According to PET-MAD-S 1.6+D3(BJ) (machine-learned potential), InGa5N6 (P31m) (+1% biaxial strain in the (10-10) plane) has a cell volume per atom of 12 Å^3/atom.

According to PBEsol, RhRu2 (Cmcm, #63) ([100] axis strained uniaxially by -2.4%) has a cell volume per atom of 13 Å^3/atom.

According to MACE-MPA-0+D3(BJ) (machine-learned potential), Ga2TeSe (P-6m2) (at 4 GPa) has a cell volume per atom of 25 Å^3/atom.

According to PBE, Ga4P2AsSb (Pmm2) has a cell volume per atom of 24 Å^3/atom.

According to PET-MAD-S 1.6 (machine-learned potential), CsS6W2 (Fd-3m, #227) has a cell volume per atom of 27 Å^3/atom.

According to PBE+D3(BJ), zinc-blende CdTe (F-43m) (-1% uniaxial strain along [111]) has a cell volume per atom of 35 Å^3/atom. In the lab, unstrained CdTe (F-43m) shows a volume of 34.01 Å³/atom (diffraction).

According to LDA, AlCZr2 MAX phase (at a pressure of 3 GPa) has a cell volume per atom of 16 Å^3/atom.

At the PET-OMat-S (machine-learned potential) level, F4MnNi (Cmmm, #65) (biaxially strained by -1% in the (001) plane) shows a cell volume per atom of 12 Å^3/atom.

According to rVV10, SSeSn2 (Amm2, #38) (at a pressure of 1 GPa) has a cell volume per atom of 26 Å^3/atom.

At the PBE+U level, Al12Eu2Mn5 (R-3m, #166) shows a cell volume per atom of 17 Å^3/atom.

According to MACE-MPA-0 (machine-learned potential), GdYbAl2O6 (P-3m1) has a cell volume per atom of 12 Å^3/atom.

At the PBE level, In2AlAs2Sb (Imm2) shows a cell volume per atom of 29 Å^3/atom.

According to PBEsol, FeNaO2 (C2/m, #12) (biaxially strained by -1% in the (001) plane) has a cell volume per atom of 10 Å^3/atom. In the lab, unstrained FeNaO2 (Pna21) shows a volume of 13.60 Å³/atom (diffraction).

At the PBE level, SnPbSi6 (R3m) (-1% biaxial strain in the (0001) plane) shows a cell volume per atom of 24 Å^3/atom.

According to RPBE, NiSi (P4/mmm, #123) has a cell volume per atom of 12 Å^3/atom. When NiSi (Pnma) is measured, the volume is 12.09 Å³/atom (diffraction).

According to SevenNet-l3i5 (machine-learned potential), AsBrCoMn (P3m1, #156) (at a pressure of 4 GPa) has a cell volume per atom of 15 Å^3/atom.